{"compound": "tricalcium divanadate", "space_group": "Fddd", "method": "HSE06", "calculated minimum direct energy gap [eV]": 4.88, "measured": "Ca3V2O8 (R3c): optical gap = 3.5 eV (fundamental absorption boundary, optical absorption)"}
{"compound": "chalcopyrite magnesium silicon arsenide", "method": "HSE06", "calculated minimum direct energy gap [eV]": 1.80, "measured": "band gap = 1.83 eV"}
{"compound": "Y2Te2S", "space_group": "R-3m", "method": "HSE06", "calculated minimum direct energy gap [eV]": 1.92, "calculated Eg^SOC [eV]": 1.03}
{"compound": "TlAuS2", "space_group": "P4/mbm", "method": "HSE06", "calculated minimum direct energy gap [eV]": 1.43, "calculated Eg^SOC [eV]": 0.71, "calculated density [g/cm3]": 7.47, "decomposition energy ΔEd (compound minus competing phases) [meV atom⁻¹]": 45}